M08-HX predicts that cubic Au1 Ba2 Sb1 (Fm-3m) (+4.5% biaxial strain parallel to (001), zero out-of-plane strain) has a calculated band gap of 2.66 eV.
hybrid DFT (HSE06) gives HfReS2Te2 (P3m1) a calculated band gap of 0.00 eV.
DFT (r2SCAN) predicts that Li2BeSi (F-43m) has a calculated band gap of 0.58 eV.
HSEsol predicts that rhombohedral C4 Sn3 Ti1 (R3m) has a calculated band gap of 1.61 eV.
HISS gives delafossite CuInO2 (R-3m) (+1.2% shear strain between [11-20] and [1-100]) a calculated band gap of 2.67 eV.
hybrid DFT (HSE06) gives orthorhombic Cl4 Na2 Pb1 (Cmmm) a calculated band gap of 4.64 eV.
rev-vdW-DF2 predicts that orthorhombic Sn1 Ta1 Ti2 (Cmcm) has a calculated band gap of 0.00 eV.
Measurements on ScVO4 (I41/amd) find an optical gap of 3.49 eV (77 K, lowest band of the luminescence excitation spectrum). WC gives zircon-type scandium vanadate a calculated band gap of 2.55 eV.
GW (G0W0@r2SCAN) predicts that monoclinic I4 Li2 Sr1 (C2/m) has a calculated band gap of 6.33 eV.
hybrid DFT (HSE06) gives tetragonal Mg1 Rb1 Sb1 (P4/nmm) a calculated band gap of 1.64 eV.
AM05 predicts that rhombohedral Br6 Sn1 Zr1 (R-3) has a calculated band gap of 1.68 eV.
SG4 predicts that ZrAuGa2 (P4/mmm) (at 1.5 GPa) has a calculated band gap of 0.00 eV.